When rhombohedral Pb<sub>2</sub>SSe (R-3m) is calculated with revPBE, the formation energy per atom is -0.6 eV per atom.
When Cd6Se5Te (Cm) (+1.6% biaxial strain in the (100) plane, other dimensions held) is calculated with LDA (remark: doubtful), the strain energy is 4.773 meV/atom.
When tetragonal Y<sub>2</sub>PtZn (P4/mmm) ((001) biaxial strain, ε = +0.5%) is calculated with r2SCAN, the V/N is 22 Å³ per atom.
When rhombohedral Al<sub>5</sub>P<sub>2</sub>As<sub>2</sub>Sb (R3m) is calculated with GFN1-xTB (tight binding) (remark: without LO-TO splitting), the ω<sub>max</sub>(Γ) is 422 cm⁻¹.
When monoclinic Al<sub>2</sub>Ga<sub>2</sub>SiO<sub>8</sub> (C2/m) (uniaxial strain ∥ [100]: -0.8%) is calculated with LDA, the electron effective mass m* is 0.38 m_e.
We ran PW91 on rhombohedral CdHgSSe (R3m) (remark: doubtful: the gap is so narrow that the bands may be crossed or inverted) and found that its calculated min. direct gap is 0.026 eV.
When cubic CsPbBr3 (Pm-3m) is calculated with r²SCAN+D3(BJ), the V/N is 41 Å³ per atom. When it is measured, the volume is 40.45 Å³/atom (diffraction).
When trigonal WReS<sub>4</sub> (P-3m1) is calculated with rev-vdW-DF2, the formation energy per atom is -0.7 eV per atom.
We ran LDA on hexagonal ZnHgSe<sub>2</sub> (P-6m2) and found that its calculated E<sub>g</sub> is 0.0 eV.
We ran PET-OMAD-S (machine-learned potential) on monoclinic NbReSi<sub>4</sub> (C2/m) ((001) biaxial strain, ε = +2.4%) and found that its V/N is 14 Å³ per atom.
We ran PBE on rhombohedral Ag<sub>2</sub>Nb<sub>2</sub>O<sub>3</sub>Se<sub>3</sub> (R3) (at 16 GPa) and found that its V/N is 15 Å³ per atom.
When Ge (germanium) is calculated with PBEsol0, the calculated E<sub>g</sub> is 0.7 eV.
We ran PBEsol on monoclinic Ga<sub>3</sub>Al<sub>3</sub>Sb<sub>3</sub>Bi<sub>2</sub>As (Cm) (at 4.5 GPa) and found that its hole effective mass m<sub>h</sub>* harmonically averaged over directions is 0.090 m_e.
When rhombohedral Ag<sub>3</sub>PS<sub>3</sub> (R3c) is calculated with MS2, the calculated E<sub>g</sub> is 1.5 eV.
When PtAl4 (Ccce) is calculated with PBEsol, the V/N is 17 Å³ per atom.
We ran HSE06@PBE on hexagonal WMoS<sub>2</sub>Se<sub>2</sub> (P-6m2) ((0001) in-plane biaxial strain of +1%, no out-of-plane cell relaxation) and found that its calculated E<sub>g</sub> is 1.0 eV. Experiment gives WMoS2Se2 (alloy, P63/mmc) an optical gap of 1.74 eV (nanostructure, UV-Vis absorbance).
When NaCl-type copper monoxide is calculated with r2SCAN, the density of states at the Fermi level is 0.717 states/eV per atom and the avg. Fermi velocity v<sub>F</sub> is 4.724 10⁵ m/s.
When tetragonal HfSi<sub>5</sub>N<sub>8</sub> (I-4) is calculated with HSE06@PBE, the calculated min. direct gap is 4.872 eV.
When orthorhombic CrVO4 (Cmcm) is calculated with SCAN (remark: not the ground state), the max. atomic spin moment m<sub>s</sub> is 2.794 Bohr magnetons. In experiments on it, the ordered moment is 2.1 μB (for Cr, 4.2 K).
We ran GW (G0W0 from PBE) on WMoO4 (P-6m2) (-1% biaxial strain in the (0001) plane) and found that its calculated min. direct gap is 2.148 eV.
When AlGaN2 (Pmma) (on the lattice of AlInN2) is calculated with rev-vdW-DF2, the mean nearest-neighbor separation is 1.917 angstrom and the mean Ga-site bond distance (CN = 3) is 1.959 angstrom.
We ran PBE on Hf2TiSiO8 (Cmm2) (-1% biaxial strain in the (100) plane) and found that its V/N is 11 Å³ per atom.
When hexagonal BeIn<sub>2</sub>SiC<sub>2</sub> (P-6m2) is calculated with LDA, the calculated E<sub>g</sub> is 0.0 eV.
When Pb2ZrHfO6 (P4mm) is calculated with PBEsol, the formation energy per atom is -2.6 eV per atom.
We ran TPSS on tetragonal RuCoNiSi<sub>6</sub> (I4mm) (at 4.5 GPa) and found that its calculated E<sub>g</sub> is 0.0 eV.
We ran Tersoff (force field) on wurtzite SiGe (P6<sub>3</sub>mc) and found that its polycrystalline shear modulus in the Voigt-Reuss-Hill approximation is 56.95 GPa, its E<sub>Hill</sub> is 140.0 GPa, its relative energy E<sub>rel</sub> (reference: R3 structure) is -301.4 meV/atom, its VRH Poisson's ratio is 0.230, its Vickers hardness (empirical model) is 8.599 GPa and its isotropic aggregate V<sub>P</sub> is 6.424 km s⁻¹.
When hexagonal Mn<sub>3</sub>Sn (P6<sub>3</sub>/mmc) (spin polarisation off) is calculated with PBEsol, the V/N is 13 Å³ per atom.
When cubic Mg<sub>3</sub>ZnS<sub>4</sub> (Pm-3m) ((001) biaxial strain, ε = -0.75%) is calculated with PBE (remark: doubtful), the lowest optical-branch frequency at the BZ center (negative for an imaginary mode) is 19.04 cm⁻¹.
When pyrochlore indium digermanate (at 6 GPa) is calculated with PBEsol, the hole effective mass m<sub>h</sub>* harmonically averaged over directions is 1.792 m_e.
We ran PBEsol on trigonal MgHg<sub>2</sub>Te<sub>3</sub> (P3m1) and found that its V/N is 34 Å³ per atom.
We ran SCAN on tetragonal LaTeCl (P4/nmm) (uniaxial strain ∥ [110]: -1.2%) and found that its electron effective mass m* is 0.43 m_e.
We ran MACE-MPA-0 (machine-learned potential) on orthorhombic FeNi<sub>2</sub> (Cmmm) and found that its formation energy per atom is -0.1 eV per atom.